Calculated properties

crystal  symmetry  case  observed  functional  remark  result
GaIn₂Sr₄ (10-11)  R-3m, rhombohedral  4.8 Å thick film  -  r²SCAN  -  mean distance to the nearest neighbour 3.269 Å; distance between the film's outermost nuclei 3.772 Å; shortest distance between two atoms 3.241 Å
Ca₂MgN₄W (110)  Pmn2₁, orthorhombic  9.5 Å thick film  -  HSE06  -  ionization potential 4.13 eV
Mg4Pd2Ag3  P-3m1  (10-10) surface, 3.9 Å film  -  r²SCAN  doubtful  density of states within about 0.2 eV of the Fermi level 0.271 states/eV per atom
vanadium dioxide (VO₂)  P-1, triclinic  (100) slab, 9.2 Å thick film  bulk VO2 (P-1): band gap 0.6 eV (infrared micro-reflectance and micro-ellipsometry)  HSEsol  -  computed band gap 1.49 eV
orthorhombic potassium niobate  -  K-site Rb, 1 out of 6  -  optB88-vdW  doubtful: it includes the strain energy of another functional's geometry  substitution energy 0.32 eV
Pd4Cu3Ga2  P-3m1  (10-10) surface, 3.6 Å film  -  PET-OMat-S (machine-learned potential)  -  surface energy 1.42 J/m2
Ca₄In₂O  I4₁/amd, tetragonal  -  -  SevenNet-0 (machine-learned potential)  doubtful: it relaxed to a cell whose proportions differ from the given one's by over 8%  volume 24.8 Å³/atom
Ni₂RhSc₄ (0001)  R-3m, rhombohedral  7.2 Å thick film  -  HSE06  doubtful: it includes the strain energy of another functional's geometry  surface energy 1.04 J/m2